| Formula | Symmetry | System | measured | Method | Remark | Maximum zone-center phonon frequency (no LO-TO splitting) [cm-1] |
|---|---|---|---|---|---|---|
| Sc$_2$AlHg | No. 225 | - | - | PET-OMat-S (machine-learned potential) | without LO-TO splitting | 245 |
| LaFeF$_6$ | No. 225 | +1.6% biaxial strain in the (110) plane | - | r2SCAN meta-GGA | without LO-TO splitting | 593 |
| wurtzite InAs | P63mc | -0.8% uniaxial strain along [0001] | InAs (P63mc): highest zone-centre phonon 217.2 cm⁻¹ (nanostructure, 78 K, Raman scattering) | GFN1-xTB (tight binding) | without LO-TO splitting | 235 |
| Ba2Zn4AlGaCd2 | Amm2 | - | - | r2SCAN meta-GGA | without LO-TO splitting | 221 |
| LaNiAl$_4$Ge$_2$ | No. 166 | - | - | DFT (PBEsol) | without LO-TO splitting | 329 |
| NaCl-type GaTe | - | +2.25% biaxial strain in the (001) plane, other dimensions held | unstrained GaTe (monoclinic, C2/m): highest zone-centre phonon 283.8 cm⁻¹ (angle-resolved polarized Raman) | DFT-LDA | without LO-TO splitting | 99 |
| Ba4Zn2BiAsSb2 | Pm | - | - | PET-MAD-S 1.6 (machine-learned potential) | without LO-TO splitting | 187 |
| Sc$_4$BiSb$_3$Te$_4$ | No. 107 | - | - | r2SCAN meta-GGA | without LO-TO splitting | 221 |